Simulation summary

chalcopyrite AgGaS2 [I-42d] by DFT-PBEsol => mean atomic volume 21.0 A^3/atom; vs experiment: volume 21.30 Å³/atom (diffraction)
MgZnSSe [P3m1] by DFT-PBE => mean atomic volume 23.4 A^3/atom
Cd4MgZnSe2Te4 [P3m1] by DFT-PBEsol => mean atomic volume 30.5 A^3/atom
AsPV$_{2}$O$_{8}$ [Amm2] by DFT-PBE => mean atomic volume 11.6 A^3/atom